GGA-PBEsol run on rhombohedral Fe4Co (space group No. 166) (remark: doubtful) finished: a-axis length = 2.405 angstrom, cell length c = 29.48 angstrom, calculated density = 9.524 g/cm3, mean NN distance = 2.389 angstrom, shortest Fe–neighbor distance in the first coordination shell = 2.385 angstrom, longest center-to-vertex distance in the Fe coordination polyhedron = 2.422 angstrom
GGA-PBE run on tetragonal BaSnHf2O6 (space group No. 123), at 5 GPa finished: a-axis length = 4.140 angstrom, cell length c = 8.274 angstrom, calculated density = 8.304 g/cm3, mean NN distance = 2.235 angstrom, average distance from the Sn site to its 12 nearest neighbors = 2.920 angstrom
GGA-PBEsol run on tetragonal Na3Cd2 (space group No. 123), at 2 GPa finished: a-axis length = 3.748 angstrom, cell length c = 17.45 angstrom, calculated density = 3.981 g/cm3, mean NN distance = 3.146 angstrom, Cd-site bond distance averaged over the first neighbor shell = 3.147 angstrom
GGA-PBEsol run on AgInV2O6 (space group P4/mmm), at 16 GPa finished: a-axis length = 3.678 angstrom, cell length c = 7.376 angstrom, calculated density = 6.998 g/cm3, mean NN distance = 1.982 angstrom, shortest V–neighbor distance in the first coordination shell = 1.804 angstrom, longest center-to-vertex distance in the V coordination polyhedron = 1.884 angstrom
GGA-PBEsol run on orthorhombic perovskite BaTiO3, -1.5% biaxial strain in the (010) plane finished: a-axis length = 3.895 angstrom, unit cell dimension b = 5.695 angstrom, cell length c = 5.587 angstrom, calculated density = 6.248 g/cm3, mean NN distance = 2.066 angstrom, shortest Ba–neighbor distance in the first coordination shell = 2.720 angstrom; vs expt.: BaTiO3 (Amm2): a = 3.99, b = 5.669, c = 5.682 Å (diffraction, on the paper's own axes); unstrained BaTiO3 (P4mm): density = 5.9 g/cm³
r²SCAN run on monoclinic WP2 (space group No. 12), at 6 GPa finished: a-axis length = 8.408 angstrom, unit cell dimension b = 3.150 angstrom, cell length c = 7.422 angstrom, calculated density = 9.521 g/cm3, mean NN distance = 2.363 angstrom, shortest P–neighbor distance in the first coordination shell = 2.160 angstrom; vs expt.: WP2 (alpha, monoclinic OsGe2-type, C2/m): a = 8.49, b = 3.162, c = 7.456 Å (single crystal, single-crystal X-ray diffraction, on the paper's own axes); WP2 (α, C2/m) at ambient pressure: density = 9.3 g/cm³
GGA-PBE run on tetragonal MoCoZn2 (space group No. 123) finished: a-axis length = 2.615 angstrom, cell length c = 7.961 angstrom, calculated density = 8.715 g/cm3, mean NN distance = 2.608 angstrom, shortest Mo–neighbor distance in the first coordination shell = 2.615 angstrom, longest center-to-vertex distance in the Mo coordination polyhedron = 2.831 angstrom
GGA-PBEsol run on rhombohedral CuFeSe2 (space group No. 166), started as R-3m finished: a-axis length = 3.421 angstrom, cell length c = 18.74 angstrom, calculated density = 7.275 g/cm3, mean NN distance = 2.504 angstrom, minimum nearest-neighbour distance for Cu = 2.546 angstrom; vs expt.: CuFeSe2 (eskebornite, Pm-3m): density = 5.35 g/cm³ (directly measured)
GGA-PBE run on SmNdMn4Ge4 (space group P4/mmm) finished: a-axis length = 3.995 angstrom, cell length c = 10.96 angstrom
PBE+D3(BJ) run on monoclinic WMoTe4 (space group No. 11) finished: a-axis length = 6.302 angstrom, unit cell dimension b = 3.481 angstrom, cell length c = 13.40 angstrom, calculated density = 8.948 g/cm3, mean NN distance = 2.738 angstrom, angle between the a and c axes of the conventional cell = 93.94 deg
GGA-PBE run on hexagonal TiCoGe (space group No. 189), -1.2% biaxial strain in the (11-20) plane finished: a-axis length = 6.135 angstrom, cell length c = 3.712 angstrom, calculated density = 7.304 g/cm3, mean NN distance = 2.453 angstrom, shortest Co–neighbor distance in the first coordination shell = 2.371 angstrom, longest center-to-vertex distance in the Co coordination polyhedron = 2.997 angstrom; vs expt.: unstrained TiCoGe (Fe2P type, hexagonal, P-62m): a = 6.222, c = 3.727 Å (X-ray diffraction)
DFT-LDA run on monoclinic Hf3Nb3CrN7 (space group No. 8), -1.5% biaxial strain in the (010) plane finished: a-axis length = 10.08 angstrom, unit cell dimension b = 3.150 angstrom, cell length c = 9.117 angstrom, calculated density = 11.10 g/cm3, mean NN distance = 2.093 angstrom, shortest Cr–neighbor distance in the first coordination shell = 1.972 angstrom
GGA-PBEsol run on monoclinic Sn2HfGeSi2N8 (space group No. 8), -1.6% uniaxial strain along [001] finished: a-axis length = 10.29 angstrom, unit cell dimension b = 6.083 angstrom, cell length c = 5.908 angstrom, calculated density = 7.117 g/cm3, mean NN distance = 1.897 angstrom, shortest Hf–neighbor distance in the first coordination shell = 2.076 angstrom
GGA-PBE run on wurtzite CuCl, -1% uniaxial strain along [1-100] finished: a-axis length = 3.807 angstrom, cell length c = 6.355 angstrom, calculated density = 4.091 g/cm3, mean NN distance = 2.337 angstrom, shortest Cu–neighbor distance in the first coordination shell = 2.337 angstrom, longest center-to-vertex distance in the Cu coordination polyhedron = 2.365 angstrom; vs expt.: unstrained CuCl (F-43m): density = 4.1 g/cm³; unstrained CuCl (wurtzite, P63mc): a = 3.91, c = 6.42 Å (298 K)
GGA-PBEsol run on monoclinic SiGe3O8 (space group No. 5) finished: a-axis length = 7.067 angstrom, unit cell dimension b = 7.058 angstrom, cell length c = 7.091 angstrom, calculated density = 3.512 g/cm3, mean NN distance = 1.700 angstrom, angle between the a and c axes of the conventional cell = 90.05 deg
GGA-PBE run on wurtzite InSb (space group No. 186), -1.6% biaxial strain in the (0001) plane finished: a-axis length = 4.606 angstrom, cell length c = 7.761 angstrom, calculated density = 5.509 g/cm3, mean NN distance = 2.844 angstrom, shortest In–neighbor distance in the first coordination shell = 2.844 angstrom, longest center-to-vertex distance in the In coordination polyhedron = 2.874 angstrom; vs expt.: InSb (P63mc): a = 4.571, c = 7.522 Å (nanostructure, X-ray diffraction); unstrained InSb (cubic -43m, F-43m): density = 5770 kg/m³, or 5.77 g/cm³
GGA-PBE run on HfTa2NbN4 (space group Cmmm), at 6 GPa finished: a-axis length = 6.245 angstrom, unit cell dimension b = 8.832 angstrom, cell length c = 3.130 angstrom, calculated density = 13.26 g/cm3, mean NN distance = 2.202 angstrom, shortest Nb–neighbor distance in the first coordination shell = 2.220 angstrom
GGA-PBE run on cubic CsRbSnI6 (space group No. 216) finished: a-axis length = 11.96 angstrom, calculated density = 4.270 g/cm3, mean NN distance = 3.202 angstrom
GGA-PBE run on cubic Sn4Ge3C (space group No. 215), at 1.5 GPa finished: a-axis length = 5.883 angstrom, calculated density = 5.746 g/cm3, mean NN distance = 2.430 angstrom, shortest Ge–neighbor distance in the first coordination shell = 2.639 angstrom, longest center-to-vertex distance in the Ge coordination polyhedron = 2.639 angstrom, volume change = -2.534 %
GGA-PBEsol run on tetragonal InAl2F9 (space group No. 123), at 1.5 GPa finished: a-axis length = 3.830 angstrom, cell length c = 11.27 angstrom, calculated density = 3.412 g/cm3, mean NN distance = 1.854 angstrom, shortest Al–neighbor distance in the first coordination shell = 1.768 angstrom, longest center-to-vertex distance in the Al coordination polyhedron = 1.915 angstrom
GGA-PBE run on HoFe2Ni4Al6 (space group Immm) finished: a-axis length = 4.959 angstrom, unit cell dimension b = 8.369 angstrom, cell length c = 8.646 angstrom
GGA-PBEsol run on monoclinic Ni3Sn2Bi2 (space group No. 12), -2% biaxial strain in the (010) plane finished: a-axis length = 12.15 angstrom, unit cell dimension b = 4.169 angstrom, cell length c = 5.343 angstrom, calculated density = 10.64 g/cm3, mean NN distance = 2.617 angstrom, shortest Bi–neighbor distance in the first coordination shell = 2.559 angstrom
r2SCAN+D3(BJ) run on TaMo2ReS8 (space group P2/m) finished: a-axis length = 5.596 angstrom, unit cell dimension b = 3.235 angstrom, cell length c = 12.13 angstrom, calculated density = 6.237 g/cm3, mean NN distance = 2.417 angstrom, angle between the a and c axes of the conventional cell = 98.68 deg
GGA-PBEsol run on CuAu-type NaBi, at 1 GPa finished: a-axis length = 3.374 angstrom, cell length c = 4.740 angstrom, calculated density = 7.139 g/cm3, mean NN distance = 3.363 angstrom, shortest Na–neighbor distance in the first coordination shell = 3.363 angstrom, longest center-to-vertex distance in the Na coordination polyhedron = 3.374 angstrom; vs expt.: NaBi (NaBi type, P4/mmm) at ambient pressure: a = 3.47, c = 4.81 Å; NaBi (P4/mmm) at ambient pressure: density = 6.65 g/cm³ (X-ray)